{"compound": "tetragonal La2InCd", "space_group": "P4/mmm, no. 123", "method": "DFT-PBEsol", "cell volume per atom [Å3/atom]": 29.2}
{"compound": "hexagonal Cr2GaB", "space_group": "P6_3/mmc, no. 194", "method": "DFT-PBEsol", "cell volume per atom [Å3/atom]": 11.1}
{"compound": "orthorhombic VZn3", "space_group": "Fmmm, no. 69", "method": "DFT-r2SCAN", "cell volume per atom [Å3/atom]": 14.1, "expt.": "VZn3 (Pm-3m): volume 14.24 Å³/atom (diffraction)"}
{"compound": "orthorhombic Al3P2As", "space_group": "C222, no. 21", "method": "PET-OMAD-S (machine-learned potential)", "cell volume per atom [Å3/atom]": 21.2}